Au4 Ba3 (No. 71) by r²SCAN -> atomic volume 31.8 A^3/atom
Zn5S3Se2 (Imm2) by PBEsol -> atomic volume 20.4 A^3/atom
Ag3AuSn2Ti2Te8 (C2) by PET-MAD-S 1.6 (machine-learned potential) -> atomic volume 33.5 A^3/atom
Ag3 Ga1 Pd4 (No. 139) by r²SCAN -> atomic volume 15.6 A^3/atom
B20 MnSi (P213) by PET-OMat-S (machine-learned potential) -> atomic volume 11.6 A^3/atom [experimental value: volume 11.82 Å³/atom (diffraction)]
Ba4CrCuF12 (C2/m) by r²SCAN -> atomic volume 15.6 A^3/atom
B1 Co1 Ni2 (No. 63) by MACE-MPA-0 (machine-learned potential) -> atomic volume 9.3 A^3/atom
Cu1 Fe2 Hf2 (No. 15) by PET-OMat-S (machine-learned potential) -> atomic volume 15.3 A^3/atom
As1 Ce1 O1 Ru1 (No. 129) by r²SCAN -> atomic volume 17.2 A^3/atom
Al1 Ga4 Rh1 (No. 140) by OFR2 -> atomic volume 16.1 A^3/atom
ordered Ag₂CdSiSe₀.₅S₀.₅Te₃ (No. 1) by r²SCAN -> atomic volume 29.5 A^3/atom
Ag3 Cu2 (No. 12) by r²SCAN -> atomic volume 15.0 A^3/atom
ordered Cd₀.₄Zn₀.₆S₀.₆Se₀.₄ (No. 160) by PET-OMat-S+D3(BJ) (machine-learned potential) -> atomic volume 22.9 A^3/atom
La1 Ni7 Y1 (No. 160) by PBEsol -> atomic volume 13.9 A^3/atom
O6 Ta2 V1 (No. 136) by r²SCAN+rVV10 (remark: not the ground state) -> atomic volume 11.4 A^3/atom [experimental value: volume 11.05 Å³/atom (diffraction)]
BeTlCl3 (C2/m) by PBEsol -> atomic volume 24.5 A^3/atom
Ir1 Mo3 Zr2 (No. 194) by PBEsol -> atomic volume 17.4 A^3/atom
Co1 Si1 Zr1 (No. 129) by r²SCAN -> atomic volume 14.9 A^3/atom
As1 In6 P5 (No. 157) by GFN1-xTB (tight binding) -> atomic volume 26.9 A^3/atom
Bi2 O6 Ra1 (No. 12) by PBEsol -> atomic volume 18.0 A^3/atom
Al3 As5 Ga2 In1 P1 (No. 8) by PET-OMat-S (machine-learned potential) -> atomic volume 24.1 A^3/atom
Cu1 Ti1 Zr2 (No. 123) by PBEsol -> atomic volume 18.1 A^3/atom
Ti2MoWCo6Pt6 (I-42m) by MACE-MPA-0 (machine-learned potential) -> atomic volume 13.9 A^3/atom
Al8 Co5 Mn2 Rh1 (No. 139) by PBEsol -> atomic volume 11.8 A^3/atom